Computed values

compound	symmetry	theory	result	measured
BiSiTe3	R-3	DFT-HSE06	theoretical band gap 1.29 eV	band gap = 0.25 eV (infrared absorption edge)
LiCrF4	Cmmm	r2SCAN+U	average volume per atom 10.6 Å³ per atom	-